Calculated properties

[DFT-PBEsol] trigonal In₂B₄PSb₅ in P3m1: optical reflectivity at a wavelength of 589 nm = 38.44 %, refractive index at 589 nm = 2.600, imaginary part of the refractive index at 589 nm = 1.983, refractive index at 193 nm = 1.076, imaginary part of the refractive index at 193 nm = 2.427
[DFT-PBEsol] tetragonal Mg₂Au₁₀AlGa in P4̄m2: optical reflectivity at a wavelength of 589 nm = 67.47 %, refractive index at 589 nm = 1.613, imaginary part of the refractive index at 589 nm = 3.607, refractive index at 193 nm = 1.312, imaginary part of the refractive index at 193 nm = 1.518
[DFT-r2SCAN] orthorhombic HfZr₂TiN₂ in Amm2: optical reflectivity at a wavelength of 589 nm = 46.59 %, refractive index at 589 nm = 3.176, imaginary part of the refractive index at 589 nm = 2.520, refractive index at 193 nm = 2.015, imaginary part of the refractive index at 193 nm = 1.894
[DFT-PBEsol] tetragonal IrRh₂Pt₁₂ in I4/m: optical reflectivity at a wavelength of 589 nm = 78.40 %, refractive index at 589 nm = 2.061, imaginary part of the refractive index at 589 nm = 5.366, refractive index at 193 nm = 1.192, imaginary part of the refractive index at 193 nm = 1.341
[DFT-r2SCAN] orthorhombic V₂Ni₅Pd₅ in Pmmm: optical reflectivity at a wavelength of 589 nm = 71.80 %, refractive index at 589 nm = 3.135, imaginary part of the refractive index at 589 nm = 5.232, refractive index at 193 nm = 1.076, imaginary part of the refractive index at 193 nm = 1.967
[DFT-r2SCAN] tetragonal CdHfF₆ in P4/mmm, -2.25% (001) biaxial strain (remark: doubtful: differences from other cells or methods may come from unequal k-meshes, smearings or other settings): optical reflectivity at a wavelength of 589 nm = 2.557 %, refractive index at 589 nm = 1.381, imaginary part of the refractive index at 589 nm = 0.003
[DFT-r2SCAN] SrCaFePbO6 in F-43m: optical reflectivity at a wavelength of 589 nm = 21.01 %, refractive index at 589 nm = 2.434, imaginary part of the refractive index at 589 nm = 0.731, refractive index at 193 nm = 1.882, imaginary part of the refractive index at 193 nm = 0.634
[MS-PBEl] tetragonal Ti₂Cu₃ in P4/nmm (remark: doubtful): optical reflectivity at a wavelength of 589 nm = 53.89 %, refractive index at 589 nm = 3.679, imaginary part of the refractive index at 589 nm = 3.166
[DFT-PBEsol] tetragonal Yb₄Sb₂O in I4/mmm, at the lattice parameters of Yb₄As₂O: optical reflectivity at a wavelength of 589 nm = 35.05 %, refractive index at 589 nm = 3.522, imaginary part of the refractive index at 589 nm = 1.115, refractive index at 193 nm = 1.609, imaginary part of the refractive index at 193 nm = 1.818
[DFT-r2SCAN] monoclinic VCr₂ in P2₁/m, at the lattice parameters of VMo₂: optical reflectivity at a wavelength of 589 nm = 61.62 %, refractive index at 589 nm = 4.408, imaginary part of the refractive index at 589 nm = 4.086, refractive index at 193 nm = 0.881, imaginary part of the refractive index at 193 nm = 2.573
[DFT-PBEsol] cubic Nb₈Ti₃AlMo₄ in Pm3̄m: optical reflectivity at a wavelength of 589 nm = 58.20 %, refractive index at 589 nm = 3.338, imaginary part of the refractive index at 589 nm = 3.622, refractive index at 193 nm = 0.790, imaginary part of the refractive index at 193 nm = 2.664
[G0W0+BSE] tetragonal BiOBr: optical reflectivity at a wavelength of 589 nm = 20.57 %, refractive index at 589 nm = 2.660; vs measured: BiOBr (layered BiOBr, P4/nmm): refractive index = 2.2 (nanostructure, at 1550 nm, in the basal plane, spectral ellipsometry)
[DFT-PBEsol] orthorhombic Zr₃NbTi₂Ge₄ in Amm2, +0.8% (100) biaxial strain: optical reflectivity at a wavelength of 589 nm = 50.33 %, refractive index at 589 nm = 3.456, imaginary part of the refractive index at 589 nm = 2.825, refractive index at 193 nm = 1.909, imaginary part of the refractive index at 193 nm = 2.836
[MS1] Co3Pt2PdNi2 in Pmmm, +2.4% uniaxial strain along [001]: optical reflectivity at a wavelength of 589 nm = 64.64 %, refractive index at 589 nm = 2.785, imaginary part of the refractive index at 589 nm = 4.144, refractive index at 193 nm = 1.244, imaginary part of the refractive index at 193 nm = 1.744
[DFT-r2SCAN] monoclinic Zr₃Pt₂Si₄ in C2/m, -0.75% (010) biaxial strain: optical reflectivity at a wavelength of 589 nm = 52.27 %, refractive index at 589 nm = 3.448, imaginary part of the refractive index at 589 nm = 3.018, refractive index at 193 nm = 1.964, imaginary part of the refractive index at 193 nm = 2.242
[revTPSS] Ti3Nb3Pb2 in R32 (remark: doubtful): optical reflectivity at a wavelength of 589 nm = 56.05 %, refractive index at 589 nm = 3.253, imaginary part of the refractive index at 589 nm = 3.394, refractive index at 193 nm = 1.767, imaginary part of the refractive index at 193 nm = 2.417
[DFT-PBEsol] tetragonal Ti₂VSi₂ in P4/mbm: optical reflectivity at a wavelength of 589 nm = 52.33 %, refractive index at 589 nm = 3.488, imaginary part of the refractive index at 589 nm = 3.021, refractive index at 193 nm = 1.948, imaginary part of the refractive index at 193 nm = 2.328
[B3PW91] rhombohedral CaZnCdSeO₆ in R3, at the lattice parameters of CaZnCdTeO₆: optical reflectivity at a wavelength of 589 nm = 10.60 %, refractive index at 589 nm = 1.965, imaginary part of the refractive index at 589 nm = 0.000, refractive index at 193 nm = 2.049, imaginary part of the refractive index at 193 nm = 0.205
[TM] Al2B6N5P3 in P3m1, -1% uniaxial strain along [1-100]: optical reflectivity at a wavelength of 589 nm = 22.85 %, refractive index at 589 nm = 2.831, imaginary part of the refractive index at 589 nm = 0.036, refractive index at 193 nm = 3.032, imaginary part of the refractive index at 193 nm = 1.533
[SCAN+rVV10] trigonal In₅GaP₃Sb₃ in P3m1: optical reflectivity at a wavelength of 589 nm = 39.37 %, refractive index at 589 nm = 4.018, imaginary part of the refractive index at 589 nm = 1.153, refractive index at 193 nm = 0.987, imaginary part of the refractive index at 193 nm = 2.329
[DFT-r2SCAN] Nb2Cu in I4/mcm: optical reflectivity at a wavelength of 589 nm = 61.38 %, refractive index at 589 nm = 2.794, imaginary part of the refractive index at 589 nm = 3.813, refractive index at 193 nm = 1.071, imaginary part of the refractive index at 193 nm = 2.073
[TM] tetragonal Pd₅PbAs in P4/mmm: optical reflectivity at a wavelength of 589 nm = 61.68 %, refractive index at 589 nm = 2.674, imaginary part of the refractive index at 589 nm = 3.797, refractive index at 193 nm = 1.550, imaginary part of the refractive index at 193 nm = 1.806
[DFT-r2SCAN] orthorhombic TiNbAl₆ in Cmme: optical reflectivity at a wavelength of 589 nm = 51.80 %, refractive index at 589 nm = 4.511, imaginary part of the refractive index at 589 nm = 2.658, refractive index at 193 nm = 1.232, imaginary part of the refractive index at 193 nm = 3.267
[DFT-r2SCAN] monoclinic Ba₂YZrO₆ in C2/m: optical reflectivity at a wavelength of 589 nm = 5.780 %, refractive index at 589 nm = 1.630, imaginary part of the refractive index at 589 nm = 0.056, refractive index at 193 nm = 2.665, imaginary part of the refractive index at 193 nm = 0.871